Calculated properties

When Al5P2AsN2 (I-4m2) is calculated with mBEEF, the reciprocal of the direction-averaged inverse hole effective mass is 0.475 m_0.

When MgZr2Al (P4/mmm) is calculated with DFT-r2SCAN, the ρ_calc is 4.746 g/cm³, the average nearest-neighbor distance is 3.053 Å, the unit-cell edge length a is 4.390 Å, the c is 4.244 Å and the mean Mg-site bond distance (CN = 12) is 3.070 Å.

When VWRuC (P-6m2) is calculated with DFT-HSE06, the ΔEf is -0.3 eV/atom.

We ran SevenNet-0 (machine-learned potential) on Sc4Al3GaO12 (P-1) and found that its isotropic shear modulus μ (Hill approximation) is 95.14 GPa, its Young's modulus (Voigt–Reuss–Hill average) is 245.2 GPa, its polycrystalline Poisson's ratio ν (Hill average) is 0.288, its polycrystalline longitudinal sound velocity is 8.490 km/s, its polycrystalline transverse sound velocity is 4.630 km/s and its ΘD (elastic) is 719.1 K.

When CdI2-type ZrTe2 is calculated with DFT (LDA), the atomic volume is 29 Å³ per atom.

We ran PET-MAD-S 1.6 (machine-learned potential) on calcite CaCO3 (R-3c) and found that its atomic volume is 12 Å³ per atom. In experiments on it, the volume is 12.27 Å³/atom (diffraction).

When Hf4AlB2Te (P-6m2) is calculated with DFT-r2SCAN, the ΔEf is -0.6 eV/atom.

We ran DFT (LDA) on CsCuSe (Cmcm) (under uniaxial strain of -2.4% in the [100] direction) and found that its softest optical mode frequency at q = 0 (negative if unstable) is 22.52 cm⁻¹.

We ran TASK on WHfS4 (P-6m2) (same cell size and shape as WMoS4) and found that its electronic density of states near the Fermi level (within about 0.2 eV) is 0.117 states/eV per atom.

We ran MVS on InSb (under uniaxial strain of +2% in the [110] direction) and found that its calculated Eg is 1.3 eV. Measurements on unstrained InSb (F-43m) find a band gap of 0.17 eV (298 K).

When Nb4SiGe3Se4 (I-42m) is calculated with rVV10, the ΔEf is -0.4 eV/atom.

We ran DFT-PBEsol on AuSiP2 (P-4m2) and found that its electron-phonon resistivity at 300 K is 55 μΩ-cm.

We ran DFT-HSE06 on Ti3Mo2Rh (P4/mmm) and found that its ΔEf is -0.4 eV/atom.

When CaFeCoP2 (I-4m2) is calculated with DFT-PBEsol, the atomic volume is 14 Å³ per atom.

We ran DFT-r2SCAN on CaSi2 (P4_332) and found that its atomic volume is 21 Å³ per atom. Experiment gives CaSi2 (P-3m1) a volume of 22.25 Å³/atom (diffraction).

We ran DFT (LDA) on Ta3AsP2 (P-6m2) and found that its ΔEf is -0.9 eV/atom.